DFT results

ordered chalcopyrite zinc tin phosphide by HSE06 → calculated largest Eg near the Fermi energy 1.727 eV, calculated gap between the highest occupied and lowest unoccupied levels 1.727 eV [experimental value: band gap = 1.66 eV (298 K, direct)]
rhombohedral ordered ZnSe0.6Te0.4 (R3m), neutral antisite Se on the Te sublattice (site 1 of 2), 40-atom supercell by PBEsol → calculated largest Eg near the Fermi energy 0.473 eV, calculated gap between the highest occupied and lowest unoccupied levels 0.473 eV
4M-yttrium fluoroselenide by RS-DDH → calculated largest Eg near the Fermi energy 3.528 eV, calculated gap between the highest occupied and lowest unoccupied levels 3.528 eV
tetragonal AgBGeO4 (I-4), neutral Ag vacancy, 28-atom supercell by PBEsol → calculated largest Eg near the Fermi energy 2.255 eV, calculated gap between the highest occupied and lowest unoccupied levels 0.000 eV
tetragonal WO3 (tungsten trioxide) (P-421m), Mg atom occupying a W lattice site, 1-in-8 replacement by HSE06 (remark: doubtful: the moment doesn't fit the electron count, so bands are partly filled on this k-mesh) → calculated largest Eg near the Fermi energy 1.402 eV, calculated gap between the highest occupied and lowest unoccupied levels 0.000 eV, total spin moment ms of the cell 1.002 Bohr magnetons, highest spin magnetic moment among all atomic sites 1.223 Bohr magnetons [experimental value: undoped WO3 (monoclinic, P21/c): band gap = 2.61 eV (powder, UV-vis diffuse reflectance)]
monoclinic Sc5GaN6 (scandium gallium nitride) (C2/m) by revPBE0 → calculated largest Eg near the Fermi energy 2.220 eV, calculated gap between the highest occupied and lowest unoccupied levels 2.220 eV
orthorhombic Ca4Bi6O13 (calcium bismuth oxide) (Amm2), neutral O vacancy (site 1 of 5), 46-atom supercell by HSE06 → calculated largest Eg near the Fermi energy 1.956 eV, calculated gap between the highest occupied and lowest unoccupied levels 1.956 eV [experimental value: undoped Ca4Bi6O13 (Amm2): band gap = 2.82 eV (powder, diffuse reflectance)]
triclinic Al4BaSeS6 (P1), distant dopant pair by HSE06 → calculated largest Eg near the Fermi energy 3.968 eV, calculated gap between the highest occupied and lowest unoccupied levels 3.968 eV
tetragonal Ag3CuCl4 (silver copper chloride) (I-42m), Pb atom occupying a Cu lattice site, 1-in-4 replacement by HSE06 → calculated largest Eg near the Fermi energy 1.825 eV, calculated gap between the highest occupied and lowest unoccupied levels 0.000 eV
InAlN2 (Pmn21), neutral N interstitial, 32-atom cell by LDA (remark: doubtful) → calculated largest Eg near the Fermi energy 0.484 eV [experimental value: Al0.5In0.5N (alloy, wurtzite, P63mc): optical gap = 2.56 eV (film, sputtered on sapphire, degenerate n-type 10^20-10^21 cm-3, Burstein-Moss shifted)]
spinel magnesium orthosilicate, In atom occupying a Mg lattice site, 1-in-16 replacement by r2SCANh → calculated largest Eg near the Fermi energy 4.355 eV, calculated gap between the highest occupied and lowest unoccupied levels 0.705 eV, total spin moment ms of the cell 1 Bohr magnetons, highest spin magnetic moment among all atomic sites 0.233 Bohr magnetons [experimental value: undoped Mg2SiO4 (forsterite, Pnma): band gap = 8.4 eV (single crystal)]
monoclinic Zn8SSe4Te3 (Pm) by HSE06 → calculated largest Eg near the Fermi energy 1.534 eV, calculated gap between the highest occupied and lowest unoccupied levels 1.534 eV
orthorhombic AgAlO2 (silver aluminate) (Pna21) by r2SCAN0 → calculated largest Eg near the Fermi energy 3.466 eV, calculated gap between the highest occupied and lowest unoccupied levels 3.466 eV [experimental value: band gap = 2.95 eV (orthorhombic β)]
monoclinic CsNaHgS2 (cesium sodium mercury sulfide) (C2/m), neutral Na vacancy, 30-atom supercell by r2SCAN → calculated largest Eg near the Fermi energy 2.692 eV, calculated gap between the highest occupied and lowest unoccupied levels 0.000 eV
rhombohedral NiCO3 (nickel carbonate) (R-3c) by PBEsol+U (remark: not the ground state) → calculated largest Eg near the Fermi energy 3.065 eV, calculated gap between the highest occupied and lowest unoccupied levels 3.065 eV
orthorhombic ordered CdSe0.5Te0.5 (Pmc21), S atom occupying a Se lattice site, 1-in-8 replacement by evGW0@PBEsol → calculated largest Eg near the Fermi energy 1.070 eV, calculated gap between the highest occupied and lowest unoccupied levels 1.070 eV
gamma-yttrium disilicate (P21/c), S atom occupying an O lattice site (site 3 of 4), 3.57% S-doped by PBEsol → calculated largest Eg near the Fermi energy 4.542 eV, calculated gap between the highest occupied and lowest unoccupied levels 4.542 eV
monoclinic InGa2Al2P5 (indium gallium aluminum phosphide) (Cm), neutral P vacancy (next to 1 Al, 1 Ga and 2 In), 30-atom supercell by r2SCAN+D4 → calculated largest Eg near the Fermi energy 1.019 eV, calculated gap between the highest occupied and lowest unoccupied levels 0.347 eV
ZrCuGaS3 (Cmcm), neutral Cu-on-S antisite (3-fold site), 36-atom cell by HSE06 → calculated largest Eg near the Fermi energy 0.654 eV, calculated gap between the highest occupied and lowest unoccupied levels 0.000 eV
InAl3N4 (P21), C substituting for N (site 1 of 4), 1 in 16 by LDA → calculated largest Eg near the Fermi energy 2.116 eV, calculated gap between the highest occupied and lowest unoccupied levels 0.143 eV
ScAlO3 perovskite (Pnma) by evGW@r2SCAN → calculated largest Eg near the Fermi energy 8.221 eV, calculated gap between the highest occupied and lowest unoccupied levels 8.221 eV
rhombohedral K3LaBr6 (potassium lanthanum bromide) (R-3), Na atom occupying a K lattice site (site 1 of 2), 1-in-12 replacement by HSE06 → calculated largest Eg near the Fermi energy 5.738 eV, calculated gap between the highest occupied and lowest unoccupied levels 5.738 eV
tetragonal ZnCd4SeTe4 (I-4m2), neutral antisite Cd on the Te sublattice (next to 2 Cd and 2 Zn), 30-atom supercell by r2SCAN (remark: doubtful) → calculated largest Eg near the Fermi energy 0.478 eV
orthorhombic SrHfO3 (strontium hafnate) (Cmcm) by DD-r2SCANH → calculated largest Eg near the Fermi energy 6.697 eV, calculated gap between the highest occupied and lowest unoccupied levels 6.697 eV [experimental value: SrHfO3 (cubic perovskite, Pm-3m): band gap = 6.1 eV]